Simulation summary

## MnSn2O6 [#113]
a Pourbaix diagram (r²SCAN+U, with tabulated energies of ions and oxides) results
largest share of its atoms other than O and H that dissolve or leave as gas at pH 0 from 1.23 to 1.8 V: 33 %
volume of the solids with oxygen that it turns into where it is least stable at pH 0 from 1.23 to 1.8 V, over its own: 0.7
largest driving force to decompose in water at pH 0 from 1.23 to 1.8 V: 0.12 eV per atom

## CoTaO4 [#109]
a Pourbaix diagram (r²SCAN+U, with tabulated energies of ions and oxides) results
largest share of its atoms other than O and H that dissolve or leave as gas at pH 0 from 1.23 to 1.8 V: 50 %
volume of the solids with oxygen that it turns into where it is least stable at pH 0 from 1.23 to 1.8 V, over its own: 0.6
largest driving force to decompose in water at pH 0 from 1.23 to 1.8 V: 0.17 eV per atom